Compound, Symmetry, Case, Method, Computed direct band gap [eV], lab value
O2 Si1, #5, P = 10 GPa, GLLB-SC, 10.05, "O2 Si1 (P42/mnm) at ambient pressure: optical gap 8.75 eV (single crystal, 290 K, optical absorption threshold)"